DFT results

Calculations on monoclinic PtI3Cl [Cc, monoclinic] (start: r²SCAN) with G0W0@r²SCAN yield a minimum direct gap from r²SCAN-based G₀W₀ of 1.52 eV and a G₀W₀/r²SCAN gap difference Eg(direct) − Eg(fundamental) of 0.10 eV.
Calculations on orthorhombic CsLuCdTe3 [Cmcm, orthorhombic] with HSEsol yield a calculated electronic band gap of 2.11 eV.
Calculations on triclinic CrV4O6 [P1, triclinic] with r²SCAN+U yield a FM stabilisation energy against the most favourable competing order of -205 meV per magnetic atom.
Measurements on LaCrGe3 (P63/mmc) find an ordered moment of 1.22 μB (hexagonal BaNiO3-type, for Cr, neutron diffraction) and a saturation moment per atom of 0.24 μB (hexagonal, magnetization). Calculations on LaCrGe3 [P63/mmc] with PBE yield a largest local moment of 1.46 μB, a magnetization of 0.15 T, a magnitude of the spin polarisation of the Fermi-level density of states of 62 % and a FM stabilisation energy against the most favourable competing order of 5 meV per magnetic atom.
Calculations on cubic Li14MgO8 [F-43m, cubic] with r2SCAN yield a ΔEf of -2.01 eV/atom.
Measurements on InSe (hexagonal layered) find a smallest direct gap of 1.4 eV. With HSE06, we obtain for InSe [I4/mmm] a calculated direct band gap of 1.37 eV.
Calculations on orthorhombic La2MgAl2 [Cmmm, orthorhombic] with r2SCAN yield a magnetization M of 0.04 Bohr magnetons per atom.
Calculations on LiYVO4 [Pbcm] with r²SCAN+U yield a magnetization M of 0.00 Bohr magnetons per atom.
Calculations on cubic Zr2TcFe [Fm-3m, cubic] with r2SCAN (remark: the magnetic order is undecided) yield a magnetization M of 0.00 Bohr magnetons per atom.
Calculations on trigonal K3AgCr2O8 [P-3m1, trigonal] with r²SCAN+rVV10 yield a calculated direct band gap of 2.43 eV.
With r2SCAN, we obtain for cubic SrMg [Pm-3m, cubic] an atomic volume of 37.0 Å³/atom.
Calculations on ScRh3Tl2 [P-3m1] with r2SCAN yield a shear modulus μ of 35.7 GPa and an elastic modulus of 100 GPa.
With r²SCAN+U, we obtain for Cs3MnO4 [I-42m] a ρ_calc of 4.50 g/cm³ and an energy above the lowest-energy combination of other phases of 67 meV/atom.
In the lab, YCo4Al (alloy, P6/mmm) shows an ordered moment of 1 μB (for Co, 2 K, powder neutron diffraction). In the lab, YCo4Al (alloy, P6/mmm) shows a saturation moment per atom of 0.7 μB (4 K, magnetisation to 9 T). Calculations on orthorhombic YCo4Al [Cmmm, orthorhombic] with r2SCAN yield a largest local moment of 1.85 μB, a magnetization of 0.00 T, a magnitude of the spin polarisation of the Fermi-level density of states of 0.0 % and a FM stabilisation energy against the most favourable competing order of -26 meV per magnetic atom.
With optB86b-vdW, we obtain for PdSi2S5 [Cm] an atomic volume of 21.8 Å³/atom.
With r²SCAN+U, we obtain for clinopyroxene MgFeSi2O6 [C2/c] a ρ_calc of 3.72 g/cm³ and an energy above the lowest-energy combination of other phases of 28 meV/atom.
Calculations on dolomite-type BaTi(BO3)2 with r²SCAN+rVV10 yield a shear modulus μ of 49 GPa and an elastic modulus of 129 GPa.
With r2SCAN, we obtain for rhombohedral SmAg3In2 [R3m, rhombohedral] an atomic volume of 21.9 Å³/atom.
When YScO3 (Pnma) is measured, the density is 4.931 g/cm³ (perovskite, from unit-cell volume). Calculations on orthorhombic perovskite YScO3 with r²SCANh yield a calculated direct band gap of 6.04 eV and a ρ_calc of 4.96 g/cm³.
Calculations on triclinic As3O4F [P1, triclinic] with r²SCAN+rVV10 yield an atomic volume of 16.0 Å³/atom.
With PBEsol, we obtain for hexagonal Y6FeTe2 [P-62m, hexagonal] a ρ_calc of 6.11 g/cm³ and a DOS(EF) of 0.94 per eV per atom.
Calculations on La2MgAs2 [P4/mbm] with r2SCAN yield an atomic volume of 26.1 Å³/atom.
With HSEsol, we obtain for tetragonal Cs2TiI2Br4 [I4/mmm, tetragonal] an atomic volume of 36.5 Å³/atom.
Calculations on orthorhombic LiCo2O4 [Imma, orthorhombic] with r²SCAN+U yield a ρ_calc of 4.86 g/cm³ and an energy above the lowest-energy combination of other phases of 156 meV/atom.
Calculations on tetragonal CrMn [P4/nmm, tetragonal] with r2SCAN yield an atomic volume of 14.1 Å³/atom.
With r²SCANh, we obtain for tetragonal InSbO4 [P-42_1m, tetragonal] an atomic volume of 12.1 Å³/atom.
Calculations on rhombohedral BaZnOTe [R3m, rhombohedral] with HSE06 yield a magnetization M of 0.00 Bohr magnetons per atom.
With r2SCAN, we obtain for orthorhombic K2CrIr3P4 [C222, orthorhombic] an atomic volume of 20.4 Å³/atom.
Calculations on KLi2Sb [Pmmn] with HSE06 yield an atomic volume of 27.5 Å³/atom.
With r²SCAN+rVV10, we obtain for monoclinic K2AgCoBr6 [P2_1/c, monoclinic] a ΔEf of -1.07 eV/atom.
Calculations on tetragonal Zn2SiS4 [P-42m, tetragonal] with r²SCANh yield a ΔEf of -0.89 eV/atom.
With HSEsol, we obtain for CsLiMg2Bi2 [P4/nmm] a calculated direct band gap of 1.26 eV and a ρ_calc of 5.39 g/cm³.